- Ni-In compound Ni2In3 (P-3m1): PET-OMat-S (machine-learned potential) volume 18.2 A^3/atom; vs lab value: volume 17.65 Å³/atom (diffraction)
- Hf6BSnSi (P-6), on the lattice of Ti6BSnSi: BLYP N(E) within ~0.2 eV of EF 0.585 states/eV per atom
- zinc-blende AlN: DFT-LDA theoretical Eg^dir 4.460 eV; vs lab value: AlN (F-43m): smallest direct gap 5.93 eV (film, spectroscopic ellipsometry)
- CrNbN2 (P-6m2): DFT (PBEsol) (remark: doubtful) magnetization M 0.16 μB/atom
- In4TeSeS2 (P3m1): DFT-LDA lowest Γ-point phonon frequency excluding acoustic modes (imaginary reported as negative) 22.93 cm-1
- barium vanadium nickel oxide Ba2VNiO6 (P4/mmm): DFT (PBE) volume 12.8 A^3/atom
- tantalum vanadium nitride TaVN2 (P3m1), at 1.5 GPa: DFT (PBEsol) N(E) within ~0.2 eV of EF 0.408 states/eV per atom, avg. Fermi velocity vF 2.640 10⁵ m/s
- NiTiGe2Si2 (C2): DFT (PBEsol) unit-cell parameter a 4.897 Å, unit-cell parameter b 8.049 Å, length of lattice vector c 4.927 Å, ρ 6.036 g cm⁻³, mean nearest-neighbour distance 2.522 Å, lattice angle β of the conventional cell 119.2 °
- NiO (Fm-3m), +1.5% biaxial strain in the (001) plane: rev-vdW-DF2 (remark: not the ground state) magnetization M 0.69 μB/atom
- titanium oxide TiO2 (Fm-3m), on the lattice of ZrO2: DFT (PBE) theoretical bandgap energy 0.97 eV; vs lab value: unstrained TiO2 (tetragonal): band gap 3.05 eV
- titanium niobium germanide TiNbGe2 (Amm2), +0.75% biaxial strain in the (100) plane: DFT-LDA density of states at the Fermi level 0.516 states/eV per atom, avg. Fermi velocity vF 5.105 10⁵ m/s
- hafnium zirconium oxide HfZr3O8 (I-42m), +1% uniaxial strain along [110]: PET-MAD-S 1.6 (machine-learned potential) volume 11.3 A^3/atom
- YP (P63/mmc): DFT (PBEsol) N(E) within ~0.2 eV of EF 0.049 states/eV per atom, Hill-averaged shear modulus GH 18.36 GPa, E_Hill 50.67 GPa, ΔE relative to the B1 phase 293.3 meV atom⁻¹, polycrystalline Poisson's ratio ν (Hill average) 0.380
- strontium zirconium titanium oxide Sr2ZrTiO6 (Fm-3m): DFT (PBEsol) ρ 5.292 g cm⁻³, mean nearest-neighbour distance 2.135 Å, unit-cell parameter a 8.016 Å, mean distance between the strontium site and the 8 closest atoms 2.835 Å
- HfSn2SSe5, sheet, +1.5% biaxial strain in its plane: DFT (r2SCAN) E_strained − E_unstrained 4.773 meV atom⁻¹, mean normal membrane stress (tension positive) 1.208 N/m
- sylvanite AgAuTe4: PET-MAD-S 1.6 (machine-learned potential) volume 29.3 A^3/atom; vs lab value: volume 27.81 Å³/atom (diffraction)